## magnesium indium selenide (P$\bar{4}$2m)
MACE-MPA-0+D3(BJ) (machine-learned potential) results
formation energy: -0.75 eV/atom

## Pr2Zr2O5S2 (I4/mmm)
DFT-HSE06 results
theoretical band gap: 3.01 eV

## Ni$_7$Fe$_3$ (C2/m)
HSE03 results
magnetic moment: 1.54 μB/atom
experiment: Fe0.3Ni0.7 (alloy, Fm-3m): saturation moment per atom 1.26 μB (magnetisation)

## GaIn$_2$Sb$_3$ (C2/c)
DFT-PBEsol results
formation energy: 0.02 eV/atom

## TaPt3Se8 (C2/m)
r²SCAN+rVV10 results
volume: 22.3 Å³/atom

## Ni$_{17}$La$_2$ (R$\bar{3}$m)
DFT-PBEsol results
remark: without LO-TO splitting
highest zone-center phonon: 338 cm-1

## Li$_6$W (Fm$\bar{3}$m)
DFT-PBEsol results
remark: doubtful: a missing or small moment may come from starting with too little spin, or none
density of states within about 0.2 eV of the Fermi level: 1.875 states/eV per atom
shear modulus (Hill average): 13.63 GPa
Young's modulus (Hill average): 34.56 GPa
elastic constant C11: 36.11 GPa
elastic constant C12: 19.14 GPa
elastic constant C44: 18.73 GPa

## MoBa$_3$O$_6$ (C2/m)
DFT-r2SCAN results
remark: doubtful: it includes the strain energy of another functional's geometry
formation energy: -2.83 eV/atom